Computed values

HSE06 hybrid DFT predicts that Li1 O3 Ta1 (space group No. 62) has a theoretical direct band gap of 4.27 eV. Experimentally, Li1 O3 Ta1 (R3c) has a smallest direct gap of 4.9 eV (298 K). an optimally tuned hybrid with spin-orbit coupling predicts that Zn2SiO4 phase II has a theoretical electronic band gap of 6.21 eV. Measurements on Zn2SiO4 (willemite, R-3) find a band gap of 5.4 eV. r2SCAN meta-GGA predicts that B11 Ta8 (space group No. 44) has a crystal density of 13.22 g cm⁻³, an energy relative to the most stable decomposition products of 18 meV atom⁻¹, a cohesive energy of the solid of 7.69 eV per atom and a Fermi-level density of states of 0.23 per eV per atom. r2SCAN meta-GGA predicts that the (310) surface of TiV4W (space group C2/m) has a vacuum work function of 4.58 eV. HSEsol predicts that ordered Cs5AsS4Br0.5Cl1.5 (space group No. 8) has a volume of 39.3 Å^3/atom. DFT (PBEsol) gives Mn5Si3-type Zr5Si3 (space group No. 193) a shear modulus of elasticity of 89 GPa and a Young's modulus of elasticity of 219 GPa. When it is measured, the Young's modulus is 220 GPa. r2SCAN meta-GGA predicts that Nb3 Se6 Tl2 (space group No. 189) has a magnetization M of 0.00 μ_B/atom. a learned potential, on slabs that it relaxed and DFT didn't gives Cu2 Pr2 Sn3 (space group No. 63) (face: (0 1 1)) a weighted surface energy ⟨γ⟩ from the Wulff construction (slabs optimised with an ML potential, not with DFT) of 1.14 J m-2, a surface area share of the dominant form in the equilibrium morphology (slabs relaxed by ML potential, not DFT) of 30 %, an equilibrium morphology flatness from MLFF-optimised slabs without DFT re-optimisation of 1.061, an elongation of the Wulff polyhedron based on surface slabs relaxed by a machine-learned force field instead of DFT of 1.12, an ECS sphericity from MLFF-relaxed slabs without DFT relaxation of 0.95 and a proportion of the equilibrium habit covered by {011} faces, based on MLP-relaxed slabs without DFT re-relaxation of 8 %. r2SCAN meta-GGA predicts that Cu8Ga7WO16 (space group P1) has a volume of 11.7 Å^3/atom. r2SCAN meta-GGA predicts that Al3 Pd2 Y1 (space group No. 191) has a volume of 17.4 Å^3/atom. band alignment in G0W0 (on r2SCAN's bands) predicts that a (210)-oriented surface of As1 Bi1 Se3 (space group No. 62) (against: water) has a quasiparticle ionisation energy (IE) from G_0W_0 of 5.64 eV, a G0W0 electron affinity of 4.74 eV, a G0W0 driving force for photocatalytic hydrogen evolution at pH 7 of -0.71 eV, an E(O2/H2O) − E_VBM (G0W0, pH 7) of 0.38 eV and a G₀W₀ minimum band-edge margin for overall water splitting at neutral pH on the lowest-energy surface of -0.71 eV. r2SCAN meta-GGA predicts that K1 Sn1 Te2 (space group No. 140) has a theoretical electronic band gap of 0.00 eV. r2SCAN meta-GGA gives a (310)-oriented surface of O4 Sn1 Ti1 (space group No. 65) a surface energy per unit area of 1.31 J m-2. an optimally tuned hybrid (PBE-based, with a spin-orbit correction) predicts that Ag1 B1 O2 (space group No. 9) has a theoretical energy difference ΔEg between the smallest direct and fundamental band gaps using the optimally tuned (OT) hybrid of 0.12 eV. r2SCANh gives InGa15Mo8O48 (space group Fmm2) a magnetization M of 0.00 μ_B/atom. HSE06 hybrid DFT gives 3R-WS2 a theoretical electronic band gap of 1.63 eV. When it is measured, the optical gap is 2.07 eV (3R). HSE06, as a correction to r2SCAN gives the (01-12) surface of delafossite AgScO2 (space group R-3m) an EA (HSE06) of 2.60 eV and an E_vac − E_VBM (HSE06) of 6.15 eV. r2SCAN+rVV10 gives Ba1 S3 Sn1 (space group No. 62) a magnetization M of 0.00 μ_B/atom. r2SCAN meta-GGA gives Mn6Ni16Si7 (space group Fm-3m) a maximum atomic magnetic moment μ_max of 3.91 μB, a magnetisation μ0M of 0.00 T, a magnitude of the spin polarisation P at the Fermi energy of 0.00 % and an energy advantage of parallel spin alignment over the best alternative arrangement of -36 meV per magnetic atom. a search for surface states (r2SCAN) predicts that zinc-blende GaAs (space group F-43m) has a theoretical energy depth to which empty surface states extend into the bandgap of 0.00 eV, a theoretical energy by which filled surface states extend into the bandgap of 0.00 eV and a theoretical part of the energy gap Eg taken up by surface states of 0.00 eV. r2SCAN meta-GGA gives a (110)-oriented surface of Ca2 Ge7 O16 (space group No. 117) a surface energy per unit area of 1.15 J m-2. r2SCAN+rVV10 gives PbHg2I6 (space group C2/c) an incompressibility of 16 GPa. r2SCAN meta-GGA gives Au5Ga2 (space group C2/c) a formation energy per atom of -0.10 eV per atom. r2SCAN meta-GGA gives a (10-11)-oriented surface of Zr2TlN MAX phase a vacuum work function of 3.77 eV. r2SCAN meta-GGA gives chrysoberyl-type BeCr2O4 a formation energy per atom of -2.61 eV per atom. r2SCAN meta-GGA predicts that a (102)-oriented surface of Nb1 P1 (space group No. 109) has a surface energy per unit area of 2.46 J m-2. r2SCAN meta-GGA predicts that ScAsSe (space group Pnma) has an incompressibility of 84 GPa. r2SCAN meta-GGA predicts that Ho6Pd2In (space group Immm) has a formation energy per atom of -0.62 eV per atom. an optimally tuned hybrid (PBE-based) predicts that Ag1 P1 Rb2 S4 (space group No. 2) has a SR exact-exchange weight from optimal tuning of 36.4 % and a mean-square spread of the Wannier orbital chosen for optimal tuning of 2.96 Å². r2SCAN meta-GGA predicts that a (10-10)-oriented surface of Ta1 Ti5 (space group No. 189) (remark: on (10−10), next to Ti) has a r2SCAN E_act for CH4_ads dissociation of 0.62 eV, a kinetic barrier to dissociative adsorption of CH4 gas with the r2SCAN meta-GGA of 0.424 eV and an ETS for CH4 dissociation in r2SCAN of 0.42 eV. HSE06 hybrid DFT predicts that MgMoN2 (space group P63/mmc) has a volume of 9.5 Å^3/atom. In the lab, it shows a volume of 9.68 Å³/atom (298 K, diffraction). DFT (PBEsol) predicts that the (100) surface of Cr3GeN (space group P-421m) has a surface energy per unit area of 2.37 J m-2.